Computed values

We ran PBE on Pr₂GeCl₂ (P-3m1) and found that its average volume per atom is 32 Å3/atom.
When MgIn₂F₄ (Imm2) is calculated with r2SCAN, the average volume per atom is 17 Å3/atom.
When NaCuSe (P4/nmm) is calculated with r2SCAN, the average volume per atom is 19 Å3/atom. When it is measured, the volume is 19.11 Å³/atom (diffraction).
When BaCa₂BN₃ (P4/mmm) is calculated with r2SCAN, the average volume per atom is 18 Å3/atom.
When CuF₃ (P6₃22) is calculated with PBE, the average volume per atom is 11 Å3/atom.
We ran r²SCAN+rVV10 on NiMn₂Se₄ (C2/m) and found that its average volume per atom is 19 Å3/atom.
When Sc₆BeP₂ (P-62m) is calculated with r2SCAN, the average volume per atom is 19 Å3/atom.
We ran r²SCAN+U on CaMoTeO6 (P-421m) and found that its average volume per atom is 14 Å3/atom.
When CuNiO₂ (C2/m) is calculated with r²SCAN+U, the average volume per atom is 9 Å3/atom.
When KCuMnSe₂ (I-4m2) is calculated with r²SCAN+rVV10, the average volume per atom is 22 Å3/atom.
When NaCaAl₄ (F-43m) is calculated with PBE, the average volume per atom is 21 Å3/atom.
When LiAgF₅ (P4/n) is calculated with r2SCAN, the average volume per atom is 13 Å3/atom.
We ran PBE on antimonselite (Sb₂Se₃) and found that its average volume per atom is 30 Å3/atom. When Sb2Se3 (Pnma) is measured, the volume is 26.92 Å³/atom (diffraction).
We ran r²SCAN+rVV10 on SbTe₂ (C2/m) and found that its average volume per atom is 33 Å3/atom.
When NiPdP₂S₂ (P2₁) is calculated with r2SCAN, the average volume per atom is 17 Å3/atom.
When CsKCoO₃ (Ama2) is calculated with r²SCAN+U, the average volume per atom is 20 Å3/atom.
We ran r²SCAN+U on KCuNiF₆ (R-3m) and found that its average volume per atom is 13 Å3/atom.
We ran r2SCAN on Ba₂TaMoO₆ (P6₃/mmc) (no spin) and found that its average volume per atom is 14 Å3/atom.
When TiNbCSe (Pnma) is calculated with PBE, the average volume per atom is 14 Å3/atom.
When RbCrZrF₇ (Cmcm) is calculated with r²SCAN+U, the average volume per atom is 15 Å3/atom.
We ran r2SCAN on Ir₂Zn₃ (R-3m) and found that its average volume per atom is 14 Å3/atom.
We ran r2SCAN on Ca₃ZnN₄ (P4/mmm) and found that its average volume per atom is 15 Å3/atom.
When LiCaBO3 (P-6c2) is calculated with r2SCAN, the average volume per atom is 11 Å3/atom. When LiCaBO3 (Pbca) is measured, the volume is 10.30 Å³/atom (diffraction).
We ran r²SCAN+U on Fe₆O₇ (R3) and found that its average volume per atom is 12 Å3/atom.
We ran r²SCAN+U on BaV₂Cl₆ (P-31m) and found that its average volume per atom is 27 Å3/atom.
When Pr₂Br₃Cl₃ (P-6) is calculated with r²SCAN+rVV10, the average volume per atom is 28 Å3/atom.
We ran r²SCAN+U on MnB₂O₄ (P2₁) and found that its average volume per atom is 9 Å3/atom.
When CuGaSnSe₄ (I-4) is calculated with r²SCAN+rVV10, the average volume per atom is 25 Å3/atom.
When YFe₂P₂ (I4/mmm) is calculated with r2SCAN, the average volume per atom is 14 Å3/atom.
When Li₄Ba₃Sb₄ (Immm) is calculated with PBE, the average volume per atom is 29 Å3/atom.
We ran r2SCAN on YSc₂H₆ (I4/mmm) and found that its average volume per atom is 10 Å3/atom.
When AlO(OH) (Cm) is calculated with PBE0, the average volume per atom is 7 Å3/atom. Experimentally, AlO(OH) (Pnma) has a volume of 7.37 Å³/atom (diffraction).